First-principles data

Task: estimate the r²SCAN+rVV10 result for triclinic C15H12N4O4 (space group P-1).
Answer: volume 9.1 Å^3/atom

Task: estimate the r²SCAN+rVV10 result for Cs2KInI4 (space group P2/m).
Answer: volume 48.8 Å^3/atom

Q: What does r2SCAN give for hexagonal YPt3Zn2 (space group P6/mmm)?
A: The volume is 17.3 Å^3/atom.

Q: What does r2SCAN give for monoclinic Cd2TeO5 (space group C2/c)?
A: The volume is 12.9 Å^3/atom.

Task: estimate the r²SCAN+U result for triclinic MgFe2(PO4)2 (space group P1).
Answer: volume 11.4 Å^3/atom

Task: estimate the r2SCAN result for tetragonal Sr2Au4Ge3Sb (space group P-4m2).
Answer: volume 22.6 Å^3/atom

As measured, LiPdGa2 (Fm-3m) has a volume of 13.87 Å³/atom (diffraction).
Q: What does r2SCAN give for cubic LiPdGa2 (space group Fm-3m)?
A: The volume is 14.2 Å^3/atom.

Task: estimate the r²SCAN+rVV10 result for monoclinic Rb2BaGeBr6 (space group P2_1/c).
Answer: volume 36.5 Å^3/atom

Q: What does r2SCAN give for rhombohedral Y2Ir3Si (space group R-3m)?
A: The volume is 17.3 Å^3/atom.

Q: What does r2SCAN give for Fe4Ni7Pt (space group P-1)?
A: The volume is 11.5 Å^3/atom.

Task: estimate the r²SCAN+rVV10 result for tetragonal ordered Cs0.5K1.5S (space group P-4m2).
Answer: volume 36.1 Å^3/atom

Task: estimate the r2SCAN result for Sr2Pt4GaSn3 (space group P-4m2).
Answer: volume 22.4 Å^3/atom

Q: What does r2SCAN give for tetragonal MgRh2Zn2 (space group P4/mbm)?
A: The volume is 14.5 Å^3/atom.

Q: What does r2SCAN give for orthorhombic CaIr2Al5 (space group Immm)?
A: The volume is 18.0 Å^3/atom.

Q: What does r2SCAN give for Fe2CoPt (space group I4/mmm)?
A: The volume is 12.9 Å^3/atom.

Task: estimate the r²SCAN+U result for monoclinic Li6Mn5Fe(BO3)6 (space group Pm).
Answer: volume 10.0 Å^3/atom